Computed values

[EAM (force field)] Ni2Co3Pd (P-6m2) (remark: without LO-TO splitting): ω_max(Γ) = 305 cm⁻¹
[r²SCAN] Pb2SeTe (P4/nmm), +0.8% biaxial strain in the (001) plane (remark: without LO-TO splitting): ω_max(Γ) = 124 cm⁻¹
[r²SCAN] BaPbF6 (R-3m) (remark: without LO-TO splitting): ω_max(Γ) = 531 cm⁻¹
[PET-OMat-S (machine-learned potential)] ordered GeS0.25Se0.5Te0.25 (No. 123) (remark: without LO-TO splitting): ω_max(Γ) = 179 cm⁻¹
[HSE] ordered Sr0.5Ca0.5AuGa (No. 164), -0.75% [1-100] uniaxial strain (remark: without LO-TO splitting): ω_max(Γ) = 207 cm⁻¹
[GGA-PBEsol] Al2AsSb (I-42d), -1.2% biaxial strain in the (001) plane (remark: without LO-TO splitting): ω_max(Γ) = 365 cm⁻¹
[r²SCAN] ordered AlP0.25As0.75 (No. 160), at p = 2 GPa (remark: without LO-TO splitting): ω_max(Γ) = 453 cm⁻¹
[GGA-PBEsol] Sc2PdAg (P4/mmm) (remark: without LO-TO splitting): ω_max(Γ) = 250 cm⁻¹
[PET-OMAD-S (machine-learned potential)] In2AuBi3 (No. 8) (remark: without LO-TO splitting): ω_max(Γ) = 130 cm⁻¹
[CHGNet 0.3.0 (machine-learned potential)] MgMn3Se2Te2 (No. 156), at p = 8 GPa (remark: without LO-TO splitting): ω_max(Γ) = 399 cm⁻¹
[r²SCAN] Ca2AgCuAs2 (No. 187) (remark: without LO-TO splitting): ω_max(Γ) = 241 cm⁻¹
[HSE] chalcopyrite copper aluminum diselenide, +0.75% [110] uniaxial strain (remark: without LO-TO splitting): ω_max(Γ) = 368 cm⁻¹
[r²SCAN] MgSiPSb (No. 24), in the MgSiPAs lattice (remark: without LO-TO splitting): ω_max(Γ) = 513 cm⁻¹
[r²SCAN] Al2NP (Pmc21), -1% biaxial strain in the (010) plane (remark: without LO-TO splitting): ω_max(Γ) = 686 cm⁻¹
[PET-MAD-S 1.6 (machine-learned potential)] Sc2S2Se (No. 71) (remark: without LO-TO splitting): ω_max(Γ) = 320 cm⁻¹
[SevenNet-l3i5 (machine-learned potential)] MgHfAg4 (No. 65), at p = 1.5 GPa (remark: without LO-TO splitting): ω_max(Γ) = 225 cm⁻¹
[MEAM (force field)] Pt3Cu2 (No. 166), at p = 4 GPa (remark: without LO-TO splitting): ω_max(Γ) = 183 cm⁻¹
[PET-OMAD-S+D3(BJ) (machine-learned potential)] Sn2HfS2Se4 (No. 156) (remark: without LO-TO splitting): ω_max(Γ) = 321 cm⁻¹
[SevenNet-l3i5 (machine-learned potential)] SrZn3In (No. 107) (remark: without LO-TO splitting): ω_max(Γ) = 151 cm⁻¹
[GGA-PBEsol] WRuCoCu (No. 47) (remark: without LO-TO splitting): ω_max(Γ) = 270 cm⁻¹
[GGA-PBEsol] ordered In0.2Al0.8P0.6As0.4 (No. 160), at p = 1.5 GPa (remark: without LO-TO splitting): ω_max(Γ) = 463 cm⁻¹
[r²SCAN+D3(BJ)] titanium trisulfide (TiS3) (No. 63), ε_biax = -0.75% in the (010) plane (remark: without LO-TO splitting): ω_max(Γ) = 570 cm⁻¹ [experimental value: unstrained TiS3 (monoclinic, P21/m): highest zone-centre phonon 556 cm⁻¹ (300 K, Raman spectroscopy)]
[GGA-PBEsol] ordered Sn0.5Ge0.5P (No. 122) (remark: without LO-TO splitting): ω_max(Γ) = 349 cm⁻¹
[r²SCAN] GaAl4N2As3 (No. 160), ε_biax = -0.75% in the (0001) plane (remark: without LO-TO splitting): ω_max(Γ) = 711 cm⁻¹
[LDA] ordered Hg0.5Zn0.5SnBi2 (No. 82) (remark: without LO-TO splitting): ω_max(Γ) = 168 cm⁻¹
[r²SCAN] cubic barium zirconate, +1% [001] uniaxial strain (remark: without LO-TO splitting): ω_max(Γ) = 497 cm⁻¹ [experimental value: unstrained BaZrO3 (cubic perovskite, Pm-3m): highest zone-centre phonon 520 cm⁻¹ (ceramic, IR spectroscopy)]
[r²SCAN] Cd4PbS3Se2 (No. 44) (remark: without LO-TO splitting): ω_max(Γ) = 273 cm⁻¹
[HSE] VGeAs (No. 107), in the NbGeAs lattice (remark: doubtful: the run may have ended in a false, metastable or unconverged electronic or spin state; without LO-TO splitting): ω_max(Γ) = 230 cm⁻¹
[HSE] Ta2Mn3Be (No. 166) (remark: without LO-TO splitting): ω_max(Γ) = 611 cm⁻¹
[PET-OMat-S (machine-learned potential)] TiCoPtAl (No. 119) (remark: without LO-TO splitting): ω_max(Γ) = 342 cm⁻¹
[HSE] PtNi2Ge3 (No. 123) (remark: without LO-TO splitting): ω_max(Γ) = 193 cm⁻¹
[r²SCAN] CrMnAl (No. 107) (remark: without LO-TO splitting): ω_max(Γ) = 433 cm⁻¹